| Compound | Symmetry | Case | Method | Remark | Result | experiment |
|---|---|---|---|---|---|---|
| Hf3Zr3N4O6 | Cm | Si substituting for N (site 4 of 4), 1 in 8 | r2SCAN+D3(BJ)-ATM | doubtful: the cell isn't fully relaxed | calculated largest gap near E_F 0.750 eV; calculated electronic gap between occupied and empty levels 0.254 eV | - |
| Ge₃N₄ | I4̄3d, no. 220 | - | PBE+D3(BJ) | - | calculated largest gap near E_F 1.498 eV; calculated electronic gap between occupied and empty levels 1.498 eV | - |
| rhombohedral BiAlO₃ | - | - | HSE06@PBE | - | calculated largest gap near E_F 3.914 eV; calculated electronic gap between occupied and empty levels 3.914 eV | - |
| defect chalcopyrite Hg₂SnSe₄ | I4̄, no. 82 | - | DFT (r2SCAN) | - | calculated largest gap near E_F 0.550 eV; calculated electronic gap between occupied and empty levels 0.550 eV | - |
| K₂SnAs₂ | C2/c, no. 15 | point defect Bi_Sn, 1 out of 6 | r2SCAN+D3(BJ) | - | calculated largest gap near E_F 0.596 eV; calculated electronic gap between occupied and empty levels 0.359 eV | - |
| InGaAlP₃ | P3m1, no. 156 | at a (0001) biaxial strain of +1%, indices referred to the ordered structure's axes | r2SCAN+D4 | - | calculated largest gap near E_F 1.456 eV; calculated electronic gap between occupied and empty levels 1.456 eV | - |
| B6As | R-3m | - | DFT (r2SCAN) | - | calculated largest gap near E_F 2.878 eV; calculated electronic gap between occupied and empty levels 2.878 eV | band gap 3.47 eV (0 K, photoluminescence at 8-294 K) |
| MoSeTe | P-6m2 | - | PBE+D3(BJ) | - | calculated largest gap near E_F 0.607 eV; calculated electronic gap between occupied and empty levels 0.607 eV | - |
| ordered AlAs₀.₅Sb₀.₅ | C222, no. 21 | - | HSE06@PBE | - | calculated largest gap near E_F 1.714 eV; calculated electronic gap between occupied and empty levels 1.714 eV | - |
| B-type Sc₂O₃ | C2/m, no. 12 | point defect N_O (site 2 of 5), 1 out of 18 | DFT (LDA) | - | calculated largest gap near E_F 2.282 eV; calculated electronic gap between occupied and empty levels 0.317 eV | undoped Sc2O3 (cubic, Ia-3): band gap 6.0 eV |
| GaN | Cmc2₁, no. 36 | point defect C_N, doped with 25% carbon and biaxially strained by -1.5% in the (112̄0) plane | DFT (LDA) | - | calculated largest gap near E_F 1.939 eV; calculated electronic gap between occupied and empty levels 0.000 eV | undoped GaN (phase not stated): band gap 3.4 eV (direct, approximate) |
| ordered Mg₀.₅Zn₀.₅F₂ | Cmmm, no. 65 | point defect In_Zn, 1 out of 4 | mBJ | - | calculated largest gap near E_F 4.845 eV; calculated electronic gap between occupied and empty levels 1.533 eV | - |
| ordered Mo₀.₅W₀.₅S₂ | P6̄m2, no. 187 | point defect Cr_Mo, 1 out of 4 | DFT-PBE | doubtful | calculated largest gap near E_F 0.528 eV; calculated electronic gap between occupied and empty levels 0.528 eV | undoped Mo0.5W0.5S2 (alloy, P63/mmc): band gap 1.4 eV (photoluminescence at ambient conditions) |
| ordered Ge₀.₁Si₀.₉ | R3m, no. 160 | point defect Si_Ge⁰, periodic cell with 40 atoms | HSE06@PBE | - | calculated largest gap near E_F 1.122 eV; calculated electronic gap between occupied and empty levels 1.122 eV | - |
| ordered Si₀.₅Ge₂.₅N₄ | Pm, no. 6 | - | PBE0+D3(BJ) | - | calculated largest gap near E_F 4.790 eV; calculated electronic gap between occupied and empty levels 4.790 eV | - |
| GaAlN2 | Cm | - | DFT-PBE | - | calculated largest gap near E_F 3.044 eV; calculated electronic gap between occupied and empty levels 3.044 eV | - |
| ordered Ge₀.₈₇₅Si₀.₁₂₅ | P3m1, no. 156 | point defect Al_Si, 1 out of 4 | DFT (r2SCAN) | - | calculated largest gap near E_F 0.251 eV; calculated electronic gap between occupied and empty levels 0.000 eV | - |
| In₂Sc₂Cd₂O₇N | Cm, no. 8 | small pair separation | HSEsol | - | calculated largest gap near E_F 1.242 eV; calculated electronic gap between occupied and empty levels 0.692 eV | - |
| ordered Ge₁.₅Si₁.₅N₄ | Pm, no. 6 | point defect Al_Si (site 2 of 3), 1 out of 6 | DFT-PBEsol | doubtful: the moment doesn't fit the electron count, so bands are partly filled on this k-mesh | calculated largest gap near E_F 3.089 eV; calculated electronic gap between occupied and empty levels 0.000 eV | - |
| Hg3Zn2CdS3Se3 | P31m | neutral S vacancy (next to 1 Cd and 3 Hg), 36-atom cell | DFT-PBEsol | - | calculated largest gap near E_F 0.806 eV; calculated electronic gap between occupied and empty levels 0.806 eV | - |
| Li₅CuO₂S | P4/mmm, no. 123 | - | vdW-DF-cx | - | calculated largest gap near E_F 2.453 eV; calculated electronic gap between occupied and empty levels 2.453 eV | - |
| GaSe | - | point defect I_Se in a sheet, 1 out of 18 | DFT-PBEsol | - | calculated largest gap near E_F 1.846 eV; calculated electronic gap between occupied and empty levels 0.000 eV | - |
| SnGe₂O₆ | C2/c, no. 15 | point defect Bi_Sn, 1 out of 4 | PBE0+D3(BJ)-ATM | - | calculated largest gap near E_F 2.071 eV; calculated electronic gap between occupied and empty levels 1.782 eV; net spin magnetisation per cell 1 Bohr magnetons; maximum site-projected spin moment 0.194 Bohr magnetons | - |
| HfZrGe₂O₈ | I4̄, no. 82 | point defect Hf_Ge⁰ (site 2 of 2), periodic cell with 24 atoms | HSE06@PBE | - | calculated largest gap near E_F 5.940 eV; calculated electronic gap between occupied and empty levels 5.940 eV | - |
| In3GaSe2S2 | P3m1 | As substituting for S (site 2 of 2), 1 in 8 | PBE0 | - | calculated largest gap near E_F 0.833 eV; calculated electronic gap between occupied and empty levels 0.000 eV | - |
| ordered CdS₀.₅Se₀.₅ | R3m, no. 160 | - | PBE+D3(BJ) | - | calculated largest gap near E_F 0.652 eV; calculated electronic gap between occupied and empty levels 0.652 eV | - |
| Sc₂O₂S | P6₃/mmc, no. 194 | point defect Ti_Sc, 8.33% Ti doping | DFT-PBEsol | doubtful: the moment doesn't fit the electron count, so bands are partly filled on this k-mesh | calculated largest gap near E_F 1.624 eV; calculated electronic gap between occupied and empty levels 0.000 eV | - |
| SrHBr | P4/nmm, no. 129 | - | AM05 | - | calculated largest gap near E_F 3.852 eV; calculated electronic gap between occupied and empty levels 3.852 eV | - |
| LaYO₃ | P3m1, no. 156 | point defect Zr_Y, 25% Zr doping | DFT-PBEsol | - | calculated largest gap near E_F 2.962 eV; calculated electronic gap between occupied and empty levels 0.123 eV | - |
| TiSnS₃Se | P3m1, no. 156 | point defect Va_S⁰ (site 2 of 3), (0001)-oriented, in-plane biaxial strain of +1.6%, supercell size 24 atoms | hybrid DFT (HSE06) | doubtful | calculated largest gap near E_F 0.746 eV | - |
| Ga₂AlAs₃ | Cm, no. 8 | point defect Liᵢ⁰, (001)-oriented, in-plane biaxial strain of -1%, supercell size 30 atoms | DFT (r2SCAN) | - | calculated largest gap near E_F 1.497 eV; calculated electronic gap between occupied and empty levels 0.000 eV | - |
| ordered Sc₀.₆In₀.₄N | C2/m, no. 12 | - | revTPSS | - | calculated largest gap near E_F 1.414 eV; calculated electronic gap between occupied and empty levels 1.414 eV | - |